Simulation summary

Ca2La5Si2 (Cmce) by DFT (r2SCAN) → magnetic moment 0.00 μB per atom
CdSr2As2 (Cmc21) by r2SCAN+rVV10 → energy spacing of the two uppermost valence bands 0.09 eV
MgNi3B2 (P6422) by DFT (r2SCAN) → bulk modulus 208 GPa
Nb6PdSn (Cmmm) by DFT (r2SCAN) → imaginary part of the dielectric constant due to interband transitions at 0.5 eV 91, imaginary part of the dielectric constant due to interband transitions at 0.75 eV 61, imaginary part of the dielectric constant due to interband transitions at 1 eV 49, imaginary part of the dielectric constant due to interband transitions at 1.25 eV 44, imaginary part of the dielectric constant due to interband transitions at 1.5 eV 37, imaginary part of the dielectric constant due to interband transitions at 2 eV 32
CeNBr (P4/nmm) by r2SCAN+rVV10 → energy spacing of the two uppermost valence bands 0.00 eV
NiCr(PO4)2 (P1) by r2SCAN+U → μ_0M_s 0.22 T
SrZrO3 (Imma) by DFT (r2SCAN) → G-modulus 84.1 GPa, Young's modulus 215 GPa, Poisson's ratio (μ) 0.28, mass per unit volume 5.41 g/cm^3, inverse volume compressibility 160 GPa, A_U 0.16; vs experiment: SrZrO3 (Pnma): Poisson's ratio = 0.25, density = 5.48 g/cm³, bulk modulus = 157 GPa (powder, quoted from McKnight et al. and Knight and Bull); SrZrO3 (perovskite, Pnma): Young's modulus = 170 GPa
RhCuF5 (C2/c) by r2SCAN+rVV10 → C11 102 GPa, C12 17.1 GPa, C13 59.3 GPa, C22 29.3 GPa, C23 17.4 GPa, C33 116 GPa